Calculations on lead germanate [No. 143] with HSEsol yield an energy of formation of -1.46 eV/atom. Measurements on UB2 (P6/mmm) find a volume of 11.28 Å³/atom (diffraction). Calculations on AlB2-type uranium diboride with PBE0 yield a volume of 11.2 Å³/atom. With MACE-MPA-0 (a learned potential that was trained on PBE), at its own relaxed structure and not DFT's, we obtain for Heusler Ni2VSn (remark: in space group I4/mmm) an energy of formation of -0.11 eV/atom. In the lab, MnB2 (P6/mmm) shows a = 3.009, c = 3.039 Å. Calculations on AlB2-type manganese diboride with SCAN yield a lattice constant a of 3.000 Å and a lattice constant c of 3.009 Å. Experimentally, Li2TiGeO5 (P4/nmm) has a = 6.611, c = 4.437 Å (X-ray powder diffraction). Calculations on natisite-type Li2TiGeO5 with PBE+D3 yield a lattice constant a of 6.623 Å and a lattice constant c of 4.424 Å. Experimentally, Tl4PbTe3 (I4/mcm) has a band gap of 0.19 eV (tetragonal, single crystal, ellipsometry / UV-vis diffuse reflectance). Calculations on Tl4PbTe3 [No. 140] (lattice parameters and atomic positions from r2SCAN+rVV10) with G0W0 from HSE06 yield a calculated least direct gap of 0.60 eV. With DFT-PBEsol, we obtain for Pr3Ga3Ge2O10S3 [No. 190] a lattice constant a of 10.054 Å and a lattice constant c of 7.363 Å. Measurements on HfPdSn (F-43m) find a volume of 20.83 Å³/atom (diffraction). With DFT-r2SCAN, we obtain for half-Heusler HfPdSn [F-43m] a volume of 21.1 Å³/atom. Experimentally, TiTe2 (P-3m1) has a volume of 26.76 Å³/atom (diffraction). Calculations on 1T-titanium ditelluride [No. 164] with DFT-HSE06 yield a volume of 29.2 Å³/atom. Calculations on B2 YIr with SCAN yield a net moment of 0.04 μB/atom. In the lab, In4(P2S6)3 (P21/c) shows a volume of 22.39 Å³/atom (diffraction). Calculations on In4(P2S6)3 [No. 14] with PBE0 yield a volume of 25.4 Å³/atom. Measurements on AgGaS2 (I-42d) find an electronic permittivity of 5.7 (chalcopyrite). Calculations on chalcopyrite silver gallium sulfide [No. 122] with DFT (LDA) yield an electronic permittivity of 7.81. In experiments on NiO (R-3m), the band gap is 4.0 eV (powder, O K-edge x-ray emission and absorption). Calculations on bunsenite (nickel oxide) with HSE06+D3 (remark: D3 may have made this false) yield a calculated least direct gap of 5.02 eV. In experiments on FeSe2 (Pnnm), a = 4.801, b = 5.787, c = 3.586 Å (single crystal, on the paper's own axes). Calculations on marcasite-type FeSe2 [Pnnm] with optB88-vdW yield a lattice constant a of 4.835 Å, a lattice constant b of 5.807 Å and a lattice constant c of 3.604 Å. As measured, P4S3 (Pnma) has a volume of 24.29 Å³/atom (diffraction). Calculations on α-phosphorus sesquisulfide [No. 62] with DFT-r2SCAN yield a volume of 27.0 Å³/atom. Measurements on Bi12SiO20 (I23) find a shear modulus of 33 GPa, a Young's modulus of 84 GPa, a Poisson's ratio of 0.28, a C11 of 129.8 GPa and a C12 of 28 GPa (295 K). Calculations on sillenite bismuth silicon oxide with PBE+D3 yield an isotropic shear modulus of 33.4 GPa, an isotropic Young's modulus of 84.9 GPa, an isotropic Poisson's ratio of 0.270, an elastic constant C11 of 126 GPa, an elastic constant C12 of 29.4 GPa and an elastic constant C13 of 29.4 GPa. With DFT-r2SCAN, we obtain for layered perovskite distrontium ruthenate [No. 139] a bulk modulus of 146 GPa. With r2SCAN+D3, we obtain for cesium bismuth telluride [No. 12] an energy of formation of -0.44 eV/atom. With AM05, we obtain for AlB2-type magnesium diboride [No. 191] (remark: without LO-TO splitting) a top optical phonon of 694 cm-1. Experimentally, Pt2Si (I4/mmm) has a formation enthalpy of -213.4 kJ/mol. Calculations on Pt2Si [I4/mmm] with DFT-PBE yield an energy of formation of -0.72 eV/atom. In the lab, Ni2TiAl (Fm-3m) shows a = 5.87 Å. Calculations on Ni2TiAl [Fm-3m] with BEEF-vdW yield a lattice constant a of 5.916 Å. With r2SCAN, with HSE06's ε∞, we obtain for erbium orthoferrite [No. 62] a static permittivity of 28.1. When Mg2Ge (Fm-3m) is measured, the C44 is 47 GPa (single crystal, 298 K, adiabatic). Calculations on antifluorite magnesium germanide [No. 225] with MS2 yield an elastic constant C33 of 119 GPa, an elastic constant C44 of 46.9 GPa and an elastic constant C66 of 46.9 GPa. Calculations on tetragonal spinel lithium zinc niobate with DFT-HSE06 yield a calculated least direct gap of 4.78 eV. Calculations on samarium chromite [No. 62] with DFT-r2SCAN yield an energy of formation of -3.18 eV/atom. Measurements on LaNi (Cmcm) find a = 3.907, b = 10.81, c = 4.396 Å (on the paper's own axes). With RPBE, we obtain for LaNi [No. 63] a lattice constant a of 3.907 Å, a lattice constant b of 11.075 Å and a lattice constant c of 4.428 Å. As measured, EuPO4 (P21/c) has a volume of 11.57 Å³/atom (diffraction). With DFT (LDA), we obtain for monazite-type europium phosphate a volume of 11.4 Å³/atom. With vdW-DF3-opt2, we obtain for L12 PdAu3 [No. 221] a volume of 16.8 Å³/atom. Experimentally, LaScO3 (Pnma) has a band gap of 6.0 eV (onset of optical conductivity). Calculations on orthorhombic lanthanum scandate (at the r2SCAN geometry) with PBEsol with ACBN0's U's yield a calculated band gap of 5.55 eV. Calculations on Tl-2212 (Tl-2212) with r2SCAN+rVV10, corrected for spin-orbit coupling yield an energy of formation of -1.76 eV/atom. Measurements on InP (F-43m) find a zone-centre TO phonon of 37.6 meV (zincblende, Raman spectroscopy). With DFT-PBE, we obtain for ZB indium phosphide a TO phonon at Γ of 284 cm⁻¹. When HoPO4 (I41/amd) is measured, the Young's modulus is 170 GPa (polycrystal, 98% dense) and the Poisson's ratio is 0.299 (polycrystal, 98% dense). With PBE0, we obtain for holmium phosphate [No. 141] an isotropic shear modulus of 68.8 GPa, an isotropic Young's modulus of 179 GPa, an isotropic Poisson's ratio of 0.304, an elastic constant C11 of 280 GPa, an elastic constant C12 of 30.3 GPa and an elastic constant C13 of 102 GPa.